DFT results

- Ru₇B₃ in #186: DFT-r2SCAN net magnetic moment 0.00 μB per atom
- CoRh₃Zn₄ in #229: DFT-r2SCAN density 9.92 g/cm³, energy above competing phases 50 meV/atom, cohesive energy 3.71 eV/atom, states at Fermi level 0.29 per eV per atom
- Ru₃Si in #82: DFT-r2SCAN net magnetic moment 0.00 μB per atom
- Ru2IrO5 in Pmn21: DFT-r2SCAN largest atomic moment 0.74 μB
- NbSe in P21/m: r2SCAN+rVV10 density 6.82 g/cm³, energy above competing phases 28 meV/atom, cohesive energy 5.62 eV/atom, states at Fermi level 0.38 per eV per atom
- CsGe in #218: DFT-r2SCAN volume 40.7 Å³ per atom [expt.: volume 39.77 Å³/atom (296 K, diffraction)]
- K₂NaTiF₆ in #71: r2SCAN+U volume 14.6 Å³ per atom
- Li4InO2 in R-3m: DFT-r2SCAN net magnetic moment 0.00 μB per atom
- KMgZnSbTe in Pnma, light: 638, lifetime: 1, gap: HSE06, bands: semilocal, shift: 0.62: AMSET (on r2SCAN's bands) (remark: with an input set by hand) mobility of electrons in the cell 61.3 cm²/(V s), mobility of holes in the cell 35.5 cm²/(V s)
- Sr₇CoRh₂ in #36: DFT-r2SCAN density 4.13 g/cm³, energy above competing phases 157 meV/atom, cohesive energy 2.82 eV/atom, states at Fermi level 0.45 per eV per atom
- Y₂PtO₅ in #156: DFT-r2SCAN net magnetic moment 0.00 μB per atom
- La₃Rh₂Pt in #63: DFT-r2SCAN volume 24.2 Å³ per atom